Simulation summary

tetragonal Hf₂AlKO₆ (space group P4/mmm) was studied in DFT-PBE (remark: doubtful: the gap is so narrow that the bands may be crossed or inverted), where its calculated lowest direct band-gap energy E_dir equals 0.526 eV.
Within GW (G₀W₀@PBEsol), hexagonal Li₃N (space group P6/mmm) (uniaxially strained by +1% along [0001], zero transverse strain) (remark: doubtful: the differences between the cells may be largely numerical noise or rounding) is found to have a calculated lowest direct band-gap energy E_dir of 2.013 eV.
bct C (space group I4/mmm) was studied in GW (G₀W₀@PBE), where its calculated lowest direct band-gap energy E_dir equals 6.068 eV. Experiment gives C (diamond, Fd-3m) a smallest direct gap of 7.02 eV (single crystal, 295 K, reflectance).
InAlO3 (space group R32) (+1.6% biaxial strain in the (11-20) plane, other dimensions held) was studied in HSE06@PBE, where its calculated lowest direct band-gap energy E_dir equals 4.206 eV.
A 2D form of B₂PN (uniaxially strained by +1.6% along a shortest lattice vector, transverse dimensions unchanged) was studied in DFT-PBEsol, where its calculated lowest direct band-gap energy E_dir equals 1.995 eV.
4H-ZnSe ((0001) biaxial strain, ε = +1.2%) was studied in WC, where its calculated lowest direct band-gap energy E_dir equals 1.129 eV. Experimentally, unstrained ZnSe (F-43m) has a band gap of 2.7 eV (bulk).
HfZrO4 (space group P-4m2) (at 6 GPa) was studied in HSE06@PBE, where its calculated lowest direct band-gap energy E_dir equals 6.387 eV.
Within HSE06@PBE, β-TaNO (+2% [100] uniaxial strain) is found to have a calculated lowest direct band-gap energy E_dir of 3.585 eV. Measurements on unstrained TaNO (P21/c) find a smallest direct gap of 2.67 eV (powder, optical).
Within DFT-HSE06, monoclinic Se₅Te (space group C2) is found to have a calculated lowest direct band-gap energy E_dir of 0.935 eV.
Within DFT-PBEsol, cubic ordered K₁.₅Li₀.₅O (space group Pn-3m) is found to have a calculated lowest direct band-gap energy E_dir of 1.611 eV.
Within GW (G₀W₀@PBE), rhombohedral Al₂GaInO₆ (space group R3) is found to have a calculated lowest direct band-gap energy E_dir of 4.985 eV.
A sheet of BiSbSe3 was studied in PBE0@PBE, where its calculated lowest direct band-gap energy E_dir equals 2.055 eV.